DFT results

RuCo2Ni3Al6 (I4mm), neutral Co vacancy (14-fold site), 24-atom cell / r2SCAN meta-GGA / mean outward shift of the defect site's first shell of neighbours -0.015 Å / largest shift of a host atom 0.059 Å
Ta-Ir compound TaIr2, slab model of the (010) surface, slab thickness of about 12 Å / vdW-DF2 / work function 4.67 eV
enargite Cu3AsS4 / HSE06 hybrid DFT / density of states within about 0.4 eV of the Fermi level 0.001 states/eV per atom
Si7C (Cm) / r2SCAN meta-GGA / density of states within about 0.4 eV of the Fermi level 0.066 states/eV per atom
zinc oxide ZnO (R3m), (11-20) surface plane, 9.7 Å slab / r2SCAN meta-GGA (remark: doubtful: the cell isn't fully relaxed) / electron affinity 4.53 eV [lab value: ZnO (P63mc): electron affinity 4.38 eV ((11-20) face)]
gallium aluminum sulfide GaAlS3 (R32), P_S center (site 1 of 2), 1 of 24 replaced / DFT (PBEsol) (remark: doubtful) / theoretical widest gap near the Fermi level 0.940 eV
In-Sn compound InSn (Pmmn), (001) surface plane, 6.7 Å slab / r2SCAN meta-GGA / mean distance to the nearest neighbour 3.151 Å / distance between the film's outermost nuclei 4.545 Å / shortest distance between two atoms 3.151 Å
Ni-Ag-Cu compound NiAgCu2 (R-3m), (11-20) surface plane, 7.9 Å slab / HSE06 hybrid DFT / density of states within about 0.2 eV of the Fermi level 0.277 states/eV per atom / spin polarisation near the Fermi level -7.38 % / largest spin moment on one atom 1.023 μB
titanium selenide Ti3Se2 (I4/mmm) / mBEEF / density of states within about 0.2 eV of the Fermi level 0.406 states/eV per atom
rutile GeO2, Li_Ge center, 1 of 8 replaced / PBEsol+SOC (remark: doubtful: the moment doesn't fit the electron count, so bands are partly filled on this k-mesh) / net spin moment of the cell 2.655 μB / largest spin moment on one atom 0.289 μB / largest orbital moment on one atom, in size 0.004 μB
ordered In0.5Ga0.5P0.5Sb0.5 (Cm), (010) surface plane, 8.5 Å slab / r2SCAN meta-GGA / surface energy 0.51 J/m²
Cu2ZnSnSeTe3 (Cm), (010) surface plane, 4.2 Å slab / HSE06 hybrid DFT / electron affinity 4.29 eV
gold silver germanide Au6Ag2Ge (Cmmm), (010) surface plane, 7.0 Å slab / r2SCAN+SOC / surface energy 1.02 J/m²
LiCe2O3H (Immm) / DFT (PBEsol) / volume 11.2 Å³ per atom
NbMoWCrN2 (P4mm) / PBEsol+SOC / density of states within about 0.4 eV of the Fermi level 0.489 states/eV per atom / largest spin moment on one atom 1.893 μB / largest orbital moment on one atom, in size 0.038 μB
Ba3NiO4 (R-3c), Ta substituting for Ni, 1 in 4 / mBEEF / net spin moment of the cell 5 μB / largest spin moment on one atom 1.370 μB
lanthanum aluminum silicide La2AlSi (P2_1/m), (100) surface plane, 11.7 Å slab / HISS / work function 3.57 eV
ruthenium zinc oxide Ru2ZnO6 (P4_2/mnm), (001) surface plane, 9.1 Å slab / HSE12s (remark: doubtful) / theoretical smallest direct gap 0.334 eV
Zr-Rh-Ni compound Zr2RhNi6 (C2/m), (001) surface plane, 18.0 Å slab / r2SCAN meta-GGA / density of states within about 0.2 eV of the Fermi level 1.044 states/eV per atom
Bi5SbS4Te5 (P1), neutral Bi-on-Te antisite (next to 2 Bi and 1 Sb), 30-atom cell / vdW-DF-cx / theoretical gap between filled and empty levels 0.000 eV
barium magnesium gold silicide Ba2MgAu6Si (R-3m), (10-10) surface plane, 7.8 Å slab / DFT-LDA / work function 3.65 eV
manganese oxide MnO2 (Pnnm), neutral Vac_Mn center, periodic cell with 24 atoms / BEEF-vdW / density of states within about 0.4 eV of the Fermi level 0.471 states/eV per atom / spin polarisation near the Fermi level -15.49 % / net spin moment of the cell 3.719 μB / largest spin moment on one atom 2.336 μB
yttrium silicide YSi3 (I4/mmm), Hf_Y center (site 1 of 2), 12.5% Hf doping / r2SCAN meta-GGA / lattice constant a 7.217 Å / lattice constant c 10.66 Å / mean distance from the doped site to its 12 nearest neighbours 2.901 Å / change in volume per atom -1.711 %
Mg-Ag-Sn compound MgAgSn (I4/mmm) / HSE06 hybrid DFT (remark: doubtful: it includes the strain energy of another functional's geometry) / energy of formation -0.08 eV per atom
FrBe2BO3F2 (R32), neutral Fr vacancy, 36-atom cell / r2SCAN meta-GGA / net spin moment of the cell 1 μB / largest spin moment on one atom 0.071 μB
Fe5Pt2PdNi2 (P4/mmm), (110) surface, 5.6 Å film / r2SCAN meta-GGA / work function 4.78 eV
Ni-Au-Cu-Ag compound Ni4Au2Cu2Ag (Cm) / DFT (PBEsol) / density of states within about 0.4 eV of the Fermi level 1.268 states/eV per atom / spin polarisation near the Fermi level -23.41 % / largest spin moment on one atom 0.279 μB / energy of mixing from Ni4Au2Ag3 and Ni4Au2Cu3 in the C2/m structure 10.69 meV/atom
magnesium rhodium nickel nitride MgRh2NiN (P4/mmm), neutral Vac_Ni center, 30-atom simulation cell, with respect to the elemental phases / DFT (PBEsol) / defect formation energy 0.65 eV
BaBS3 (P1) / HSE06 hybrid DFT / theoretical widest gap near the Fermi level 2.741 eV / theoretical gap between filled and empty levels 2.741 eV
Pt3Ni5GeSi3 (Pm), neutral Ge_Si center (next to 6 Ni and 3 Pt), periodic cell with 24 atoms / DFT (PBEsol) / density of states within about 0.4 eV of the Fermi level 0.261 states/eV per atom
CdInGaSe2Te2 (C2) / r2SCAN meta-GGA / mean electron mass 0.15 electron masses
InGaNAs (R3m), (11-20) surface plane, 5.6 Å slab / r2SCAN+D3(BJ) / ionization potential 5.03 eV